Calculated properties

Within HSE06, Tc2SBr2Cl4 (space group C2/m) is found to have a theoretical energy gap of 0.00 eV.
monoclinic ErRuO4 (space group #14) was studied in HSE06 (remark: 4f levels left out), where its theoretical energy gap equals 1.89 eV.
tetragonal CuAl2O4 (space group #141) was studied in r²SCAN+U, where its theoretical energy gap equals 1.55 eV.
CuMnN (space group P4/mmm) was studied in r2SCAN, where its theoretical energy gap equals 0.00 eV.
As measured, Tl4SnS4 (monoclinic) has a band gap of 1.31 eV. Within G0W0 with spin-orbit coupling, monoclinic Tl4SnS4 (space group #10) is found to have a theoretical energy gap of 1.33 eV.
orthorhombic Mn2SiO4 (space group #70) was studied in HSE06, where its theoretical energy gap equals 3.61 eV.
In experiments on Bi4O7 (P-1), the band gap is 1.89 eV (optical gap quoted from earlier work). triclinic Bi4O7 (space group #2) was studied in G0W0 with spin-orbit coupling, where its theoretical energy gap equals 2.35 eV.
CsFeTe2 (space group I-4m2) was studied in HSE06, where its theoretical energy gap equals 1.02 eV.